First-principles data

SiO2 in Cc / DFT (PBEsol) / calculated min. direct gap: 5.605 eV; vs observed: SiO2 (P42/mnm): optical gap 8.75 eV (single crystal, 290 K, optical absorption threshold)
C10H12O8 in P-1, external pressure of 4.5 GPa / rVV10 / frequency of the lowest Γ-point optical mode (negative values denote imaginary frequencies): 75.24 1/cm
CoNi5 in P-62m / r2SCAN meta-GGA / volume: 10.5 Å³ per atom
SnSiO4 in P321 / HSE06 hybrid DFT / enthalpy of formation: -2.14 eV atom⁻¹
Ga2MgTe4 in I422, external pressure of 6 GPa / BEEF-vdW / near-Fermi-level density of states (DOS, window half-width ≈ 0.2 eV): 0.112 states/eV per atom
Al4CuCo2Mo in R-3m / rSCAN / near-Fermi-level density of states (DOS, window half-width ≈ 0.2 eV): 0.684 states/eV per atom
BiGaKH in P3m1 / PET-OMat-S (machine-learned potential) / elastic tensor component C44: 10.32 GPa / Poisson's ratio (Voigt–Reuss–Hill average): 0.239 / longitudinal wave velocity of the polycrystalline aggregate: 2.781 km/s / shear sound speed (polycrystalline): 1.629 km/s / θD from elastic constants: 178.7 K
GaCoLuO4 in Cm, external pressure of 12 GPa / CHGNet 0.3.0 (machine-learned potential) / volume: 11.3 Å³ per atom
MnS2 in P63mc, UUDD spin arrangement / MS-PBEl / maximum site-projected spin moment: 2.968 Bohr magnetons / E − E(FM start): 0.020 meV per Mn atom; vs observed: MnS2 (pyrite, Pa-3): ordered moment 5 μB (for Mn)
ordered Sc0.2Al0.4Ga0.4N in Imm2 / HSE06 hybrid DFT / calculated band gap Eg: 3.88 eV
Si in Pm-3m, +1.5% biaxial strain in the (001) plane / AM05 (remark: doubtful: the k-mesh, or the interpolation on it, may be too coarse) / volume: 16.2 Å³ per atom; vs observed: unstrained Si (Fd-3m): volume 20.02 Å³/atom (diffraction)
Ag2MgBaAs2O8 in P-3 / SevenNet-0 (machine-learned potential) / volume: 14.3 Å³ per atom
CeK2F6 in P-62m / DFT (PBEsol) / enthalpy of formation: -3.38 eV atom⁻¹
Mn3SiTe4 in I-42m / PET-OMat-S (machine-learned potential) (remark: not the ground state) / enthalpy of formation: 0.05 eV atom⁻¹
Ag2ZnC2O6 in P-3 / rev-vdW-DF2 / electron effective mass m*: 0.61 mₑ
ordered RhIn0.25Al0.75 in P4/mmm, ε_biax = -1% in the (001) plane / PET-OMAD-S (machine-learned potential) / elastic strain energy: 1.304 meV per atom / average in-plane normal stress (+ tensile, − compressive): -1.387 GPa
Cu2Fe3Pt3 in Cmmm / PET-OMat-S (machine-learned potential) / frequency of the lowest Γ-point optical mode (negative values denote imaginary frequencies): 79.43 1/cm
ordered CdTe0.75Se0.25 in P-43m, +1.6% equibiaxial strain in (001), other strain components zero / DFT (PBEsol) / directionally averaged hole effective mass (harmonic mean): 0.128 mₑ / elastic strain energy: 4.290 meV per atom / average in-plane normal stress (+ tensile, − compressive): 1.412 GPa
C16H14IN3S2 in P1, external pressure of 4.5 GPa / B1WC / calculated band gap Eg: 3.35 eV
CuCo2Ta in Fm-3m / RPA@r2SCAN (remark: doubtful: it includes the strain energy of another functional's geometry) / enthalpy of formation: -0.05 eV atom⁻¹
CF5NS2 in P-1, ε_biax = +1% in the (100) plane / HSE06+D3 / longest center-to-vertex distance in the C coordination polyhedron: 1.216 Å
Mn4Pd8MgZnBi2 in C2/m / DFT (PBEsol) / longitudinal wave velocity of the polycrystalline aggregate: 3.962 km/s / shear sound speed (polycrystalline): 1.583 km/s / θD from elastic constants: 212.6 K
B2PAs in I-42d, +0.8% strain applied along the [001] axis / HSE06 hybrid DFT / a-axis length: 4.637 Å / unit cell dimension c: 9.348 Å / calculated density: 4.214 g/cm^3 / mean nearest-neighbour (NN) spacing: 1.990 Å / shortest P–neighbor distance in the first coordination shell: 1.965 Å / longest center-to-vertex distance in the P coordination polyhedron: 1.965 Å
ordered Mg0.5Cd0.5O in P4/nmm / r2SCAN meta-GGA (remark: doubtful) / directionally averaged hole effective mass (harmonic mean): 0.760 mₑ
Rh5Hf in Cmmm / MACE-MPA-0 (machine-learned potential) / volume: 14.9 Å³ per atom
Chevrel-phase Mo3Te4, ε_biax = +1.6% in the (11-20) plane / r2SCAN meta-GGA / volume: 26.9 Å³ per atom; vs observed: unstrained Mo3Te4 (R-3): volume 24.94 Å³/atom (293 K, diffraction)
NaCl-type InP / DFT (PBEsol) / volume: 20.3 Å³ per atom; vs observed: InP (F-43m): volume 25.27 Å³/atom (diffraction)
Cs2PdS2 in Cmc21, -1.2% biaxial strain in the (100) plane / r2SCAN meta-GGA / volume: 29.8 Å³ per atom
Au2Hf in I4/mmm, external pressure of 6 GPa / r2SCAN meta-GGA / ΔV/V0: -3.190 %
W6Ni7 in R-3m, +1% biaxial strain in the (0001) plane / PET-OMat-S (machine-learned potential) / elastic strain energy: 3.712 meV per atom / average in-plane normal stress (+ tensile, − compressive): 4.498 GPa
theta-Al2O3, +2.4% strain applied along the [100] axis / HSE06 hybrid DFT / a-axis length: 12.08 Å / unit-cell edge length b: 2.892 Å / unit cell dimension c: 5.577 Å / calculated density: 3.582 g/cm^3 / mean nearest-neighbour (NN) spacing: 1.786 Å / shortest O–neighbor distance in the first coordination shell: 1.753 Å; vs observed: Al2O3 (C2/m): a = 11.795, b = 2.91, c = 5.621 Å (powder, diffraction structure refinement, on the paper's own axes); unstrained Al2O3 (θ, C2/m): density 3600 kg/m³ (approximate value)
Al3Fe3Mn2 in Pmmm / MACE-MPA-0 (machine-learned potential) (remark: doubtful: it relaxed to a cell whose proportions differ from the given one's by over 8%) / enthalpy of formation: -0.22 eV atom⁻¹